DFT results

iron pyrite (FeS₂) | r2SCAN | enthalpy of formation: -0.51 eV/atom [lab value: formation enthalpy -177.8 kJ/mol (pyrite, 298 K)]
C16 Zr₂Ni in I4/mcm, #140, on the r2SCAN structure | RPA (remark: from hcp Zr) | enthalpy of formation: -0.30 eV/atom [lab value: formation enthalpy -112 kJ/mol (powder, calorimetry)]
K₂Sn₂S₅ in C2/c, #15, on the r2SCAN+rVV10 structure | DD-RSH-CAM with spin-orbit coupling | calculated bandgap energy: 3.03 eV [lab value: band gap 2.36 eV (monoclinic)]
cotunnite-type SnCl2 in Pnma, on the r2SCAN+rVV10 structure | HSE06 with spin-orbit coupling | calculated bandgap energy: 3.86 eV [lab value: band gap 3.9 eV (300 K, diffuse reflectance)]
GdVO₄ in I4₁/amd, #141 | BEEF-vdW | G (polycrystalline average): 44.6 GPa | polycrystalline elastic modulus E: 118 GPa | ν_iso: 0.327 | elastic constant C11: 203 GPa | elastic constant C12: 37.4 GPa | elastic constant C13: 73.8 GPa
NaYbS₂ in R3̄m, #166 | PBEsol | Yb spin magnetic moment m_s: 0.51 μB
cryolite-type K₃YF₆ in P2₁/c, #14 | RPBE | mean atomic volume: 21.0 Å^3/atom
Li in Im3̄m, #229 | r2SCAN | lattice parameter a: 3.477 Å [lab value: a = 3.51 Å]
trippkeite (CuAs₂O₄) | revPBE+D3 | maximum phonon frequency at Γ with the non-analytical term correction: 742 1/cm
CeRu₂Si₂ in I4/mmm, #139 | OFR2 | elastic constant C33: 230 GPa | elastic constant C44: 74.1 GPa | elastic constant C66: 121 GPa [lab value: C33 121.5 GPa (tetragonal ThCr2Si2-type, 300 K, elastic constants reported in earlier work)]
CdSiO3 in P21/c | r²SCAN0 | lattice parameter a: 6.939 Å | unit-cell parameter b: 7.239 Å | c: 15.014 Å | unit-cell angle β: 94.85 deg [lab value: a = 6.946, b = 7.256, c = 15.07 Å (on the paper's own axes)]
antifluorite K₂S | optB86b-vdW | enthalpy of formation: -1.17 eV/atom [lab value: formation enthalpy -376.56 kJ/mol (single crystal, 298 K)]
diamond cubic Si | BEEF-vdW | elastic constant C33: 157 GPa | elastic constant C44: 77.8 GPa | elastic constant C66: 77.8 GPa [lab value: C33 166.1 GPa (single crystal, sample axes, axes 1 and 2 not cube axes, laser ultrasonics group velocity), C44 80 GPa (cubic, single crystal, 298 K, adiabatic)]
lorándite TlAsS₂, on the r2SCAN+rVV10 structure | HLE17 | calculated E_g^dir: 2.06 eV [lab value: band gap 2.25 eV (lorandite, single crystal, polarized optical spectroscopy)]
orthorhombic SrH₂ | vdW-DF-cx | calculated E_g^dir: 3.85 eV
K₂Si₄O₉ in P6₃/m, #176 | LDA | enthalpy of formation: -2.99 eV/atom [lab value: K2Si4O9 (triclinic, P-1): formation enthalpy -4315.8 kJ/mol (298 K)]
InPS4 in I-4, on the r2SCAN structure | CAM-B3LYP | calculated E_g^dir: 6.44 eV [lab value: band gap 3.44 eV]
HoFeO3 in Pnma | r²SCAN+D4 | enthalpy of formation: -2.90 eV/atom [lab value: formation enthalpy -1389 kJ/mol (compiled experimental thermochemistry)]
CsCuS₆ in P1̄, #2 | r²SCAN+rVV10 | enthalpy of formation: -0.42 eV/atom
Cr₂GeC MAX phase | PBE | mean atomic volume: 11.3 Å^3/atom
rock-salt BaO in Fm-3m | revPBE | enthalpy of formation: -2.38 eV/atom [lab value: formation enthalpy -548.1 kJ/mol (cubic, 298 K)]
barite-type KClO₄ | PBE0 | ε(0): 6.9 [lab value: static permittivity 5.9 (295 K, dielectric measurement at 2 MHz)]
K3Cu3Th2S7 in Cmcm | revPBE | lattice parameter a: 4.112 Å | unit-cell parameter b: 14.788 Å | c: 24.910 Å
filled skutterudite CeFe₄P₁₂ in Im3̄, #204 | LAK | lattice parameter a: 7.828 Å [lab value: a = 7.791 Å (single crystal, 300 K, synchrotron X-ray azimuthal scan)]